WC-type ZrS (P-6m2): calculated and measured properties

### Lattice constant c
| source | value | notes |
|---|---|---|
| expt. | 3.445 Å | powder |
| PBE | 3.462 Å | calculated |
| PBEsol | 3.428 Å | calculated |
| r2SCAN | 3.462 Å | calculated |

### Lattice constant a
| source | value | notes |
|---|---|---|
| expt. | 3.446 Å | powder |
| PBE | 3.453 Å | calculated |
| r2SCAN | 3.456 Å | calculated |
| PBEsol | 3.413 Å | calculated |